Mo3Sb (space group Pm-3n, No. 223) by r²SCAN → crystal density 10.31 g cm⁻³, energy relative to competing phases 103 meV atom⁻¹, cohesive energy per atom 4.76 eV/atom, N(E_F) 0.58 per eV per atom
LiPdH (space group P4/mmm, No. 123) by r²SCAN+rVV10 → crystal density 6.35 g cm⁻³, energy relative to competing phases 15 meV atom⁻¹, cohesive energy per atom 3.19 eV/atom, N(E_F) 0.14 per eV per atom
Sr2Ho3Ir4Ge10 (space group P4/mbm, No. 127), face: (1 0 0), rich: Ge by r²SCAN → surface formation energy of the most stable termination of the (100) facet at the upper limit of the germanium chemical potential 0.99 J m-2
Sm5TlSi2 (space group I4/mcm, No. 140) by r²SCAN+rVV10 → elongation of the equilibrium morphology 1, flatness of the equilibrium crystal shape 1.08, largest {hkl} Wulff area fraction 23 %, weighted surface energy γ̄ (Wulff shape) 1.24 J m-2, formation energy of a 5 nm nanoparticle -0.408 eV/atom, sphericity of the Wulff shape 0.98
YBi12Cu6O14Se6 (space group P4mm, No. 99), (001) surface by r²SCAN → r2SCAN molecular adsorption energy of CO2 -0.11 eV
La3Sb2Se3 (space group P4/nmm, No. 129), (001) surface by r²SCAN (remark: on (001), next to La and Se) → H2 dissociation barrier starting from the gas-phase molecule at the r2SCAN level 1.92 eV, dissociation barrier of adsorbed H2 (r2SCAN) 2.02 eV, E_TS for H2 dissociation in r2SCAN 1.92 eV, DFT-r2SCAN energy of side-by-side H2 dissociation products 1.91 eV
P20S3 (space group Pc, No. 7) by r²SCAN+rVV10 → interlayer sliding barrier 1.08 meV Å⁻²
Ca2ZnSi2O7 (space group P-421m, No. 113) by r²SCAN → crystal density 3.42 g cm⁻³, energy relative to competing phases 8 meV atom⁻¹, cohesive energy per atom 5.90 eV/atom [experiment: density 3.4 g/cm³ (hardystonite)]
InBrF2 (space group P3221, No. 154) by r²SCAN+rVV10 → net magnetization 0.00 μ_B/atom
NiGe2 (space group Cmcm) by r²SCAN → crystal density 6.31 g cm⁻³, energy relative to competing phases 270 meV atom⁻¹, cohesive energy per atom 4.04 eV/atom, N(E_F) 0.45 per eV per atom
Al5As3SeS2 (space group Pmc21, No. 26) by r²SCAN+rVV10 → rigidity modulus 29 GPa, Young's modulus of elasticity 74 GPa
W3Ge (space group P4/nmm), (001) surface by r²SCAN (remark: on (001), next to Ge) → H2O dissociation barrier starting from the gas-phase molecule at the r2SCAN level 0.65 eV, dissociation barrier of adsorbed H2O (r2SCAN) 0.80 eV, E_TS for H2O dissociation in r2SCAN 0.65 eV, DFT-r2SCAN energy of side-by-side H2O dissociation products -0.31 eV
BaHfGe3O9 (space group P-6c2, No. 188) by r²SCAN → average volume per atom 15.6 Å³ per atom
Li2WO4 (space group R-3) by r²SCAN → self-trapping energy E_ST for electrons 1.08 eV, electron polaron level below the CBM 2.42 eV, E_CBM − E_level for an electron self-trapped on tungsten 2.42 eV
Ca5Lu5Co2Ni14GaSi3 (space group P-1, No. 2) by r²SCAN → bulk modulus B 112 GPa
In2HfI6 (space group P21/c, No. 14) by r²SCAN+rVV10 → rigidity modulus 6 GPa, Young's modulus of elasticity 15 GPa
Ni7Ti9O24 (space group P1, No. 1) by r²SCAN+U → enthalpy of formation -2.56 eV/atom
Zr2VAl3 (space group P63/mmc, No. 194), (11-22) surface by r²SCAN → vacuum work function 4.12 eV
Zr3TiSn4O12 (space group R-3, No. 148), substitutional N impurity at the O site (NO) by the study of a defect (r²SCAN+rVV10, against HSE06's band edges, with one trapped carrier's self-interaction removed) → formation energy of the defect with the Fermi level at mid-gap, under growth conditions that favour it 1.48 eV
RbV4O10 (space group P-1, No. 2) by PBE0 → enthalpy of formation -2.46 eV/atom
chalcopyrite silver aluminum ditelluride, (110) surface by r²SCAN+rVV10 → ionisation energy 5.63 eV
CsTa3S6 (space group P63/mcm, No. 193), (0001) surface by r²SCAN → vacuum work function 1.86 eV
LiInSe2 (LISe) (space group P-4m2, No. 115) by HSE → calculated smallest direct band-gap energy E_g,dir 2.20 eV, calculated SOC-corrected band gap 2.06 eV [experiment: LiInSe2 (Pna21): band gap 2.83 eV (300 K, UV-vis-NIR transmission), band gap 2.86 eV]
Li8P2Se (space group Immm, No. 71), (013) surface by r²SCAN → γ_surf 0.48 J m-2
Tl3Al5O12 (space group Ia-3d, No. 230) by HSE → calculated smallest direct band-gap energy E_g,dir 2.58 eV
SrCoAl4 (space group Pmma) by r²SCAN → net magnetization 0.00 μ_B/atom
Na2TlHf6N9 (space group P-31m, No. 162) by GGA-PBEsol → rigidity modulus 79 GPa, Young's modulus of elasticity 199 GPa
Nb2Mo7C6O2N2 (space group P-3m1, No. 164), (0001) surface by r²SCAN → γ_surf 0.05 J m-2
Rb2PrTe2Br (space group P-3m1, No. 164) by r²SCAN+rVV10 → vertical energy gap from the conduction band edge to the next band up 1.95 eV, minimum VB1–VB2 splitting over states near the VBM 0.00 eV, smallest principal effective mass of holes 0.47 m_0, magnitude of the exchange splitting of the valence band edge 0.00 eV, separation ΔE between the top valence band and the next lower band at the hole band edge 0.00 eV
BaLa4Si3 (space group I4/mcm, No. 140), (112) surface by r²SCAN → γ_surf 0.77 J m-2
Sr4Te3Cl2 (space group P-3m1, No. 164) by vdW-DF-cx → crystal density 4.26 g cm⁻³, energy relative to competing phases 39 meV atom⁻¹
InP (indium monophosphide) (space group Pnnm, No. 58) by r²SCAN+rVV10 → net magnetization 0.00 μ_B/atom